- magnesium cadmium sulfide (MgCd2S3) (space group #36), (100) slab: r²SCAN+rVV10 surface formation energy 0.6 J m⁻²
- monoclinic digallium trisulfide (space group #9): r²SCANh calculated lowest direct bandgap 3.00 eV, calculated density 3.57 g/cm3, energy relative to competing phases -33 meV per atom [experiment: band gap 3.05 eV (monoclinic, single crystal, 300 K, thermoreflectance), density 3.7 g/cm³ (monoclinic, 298 K)]
- Ba-Ir-In compound BaIr2In9 (space group #191): r²SCAN+rVV10 {0001} Wulff area fraction 1.8 %
- lutetium orthoaluminate perovskite, (001) slab: DFT-r2SCAN surface formation energy 1.9 J m⁻²
- A15 Ti3Ir (space group Pm-3n): DFT-r2SCAN formation energy per atom -0.6 eV/atom
- ordered Mg0.8Zn0.2O (space group #12): DD-RSH-CAM with spin-orbit coupling calculated difference between the lowest direct and fundamental band gaps (E_dir − Eg) in DD-RSH-CAM 0.21 eV
- hafnium indium nitride (Hf3InN) (space group #63): DFT-PBEsol formation energy per atom -0.9 eV/atom
- barium gallium arsenide (BaGa2As2) (space group #14): DFT-r2SCAN formation energy per atom -0.8 eV/atom
- ordered AgIn0.5Ga0.5O2 (space group #10): DFT-r2SCAN calculated density 7.23 g/cm3, energy relative to competing phases 27 meV per atom, E_coh per atom 4.08 eV/atom
- ScSbS3 (space group #166): r²SCAN+rVV10 magnetization M 0.0 μB per atom
- Sc5GeTe5 (space group C2/m), (010) surface: r²SCAN+rVV10 surface formation energy 0.5 J m⁻²
- AgCNO (space group #63): r²SCAN+rVV10 calculated density 4.35 g/cm3, energy relative to competing phases 899 meV per atom, E_coh per atom 4.25 eV/atom [experiment: density 4.107 g/cm³ (orthorhombic, single crystal, X-ray density, X-ray diffraction)]
- ScRh2Si (space group Cmcm), neutral Rh vacancy, Rh-rich: DFT-r2SCAN defect formation enthalpy ΔHf 2.2 eV
- cadmium diphosphate (Cd2P2O7) (space group #15): DFT-r2SCAN formation energy per atom -2.1 eV/atom
- CuSi8As8S7 (space group #1): r²SCAN+rVV10 volume 22 A^3/atom
- cobalt vanadium selenide (CoV2Se4) (space group #12): DFT-r2SCAN calculated density 5.99 g/cm3, energy relative to competing phases 19 meV per atom, E_coh per atom 4.25 eV/atom
- Ni-Pd compound Ni7Pd (space group #225): DFT-r2SCAN elastic shear modulus 94 GPa, E 243 GPa
- ordered GaAs0.875P0.125 (space group #216): DFT-HSE06 calculated electronic band gap Eg with SOC included 1.32 eV, calculated density 5.11 g/cm3, energy relative to competing phases 4 meV per atom
- potassamide (KNH2) (space group #11): r²SCAN+rVV10 for the defects, against the other code's G0W0 band edges p-type doping limit above the G0W0 VBM 2.82 eV, n-type Fermi-level limit below the G₀W₀ conduction band edge 0.28 eV
- Sc3As2 (space group Pnma), (013) surface: RPBE (remark: on (013), next to Sc) dissociation barrier of adsorbed NH3 (RPBE) 0.78 eV, RPBE transition-state energy for NH3 dissociation -0.119 eV, RPBE energy of NH3 fragments coadsorbed on neighboring sites -2.86 eV
- thorium niobium germanide (ThNbGe) (space group #139): DFT-r2SCAN volume 23 A^3/atom
- ordered Cd0.0625Zn0.9375BeTe2 (space group #119), (111) slab: DFT-r2SCAN surface formation energy 0.3 J m⁻²
- ordered In0.125Ga0.875Sb (space group #216), (110) slab: r²SCAN+rVV10 CBM depth below vacuum (semi-local functional) 4.15 eV, semi-local DFT ionization potential (IP) 4.61 eV
- wolframite-type MgMoO4 (space group P2/c), (11-1) surface: r²SCAN+U surface formation energy 0.8 J m⁻²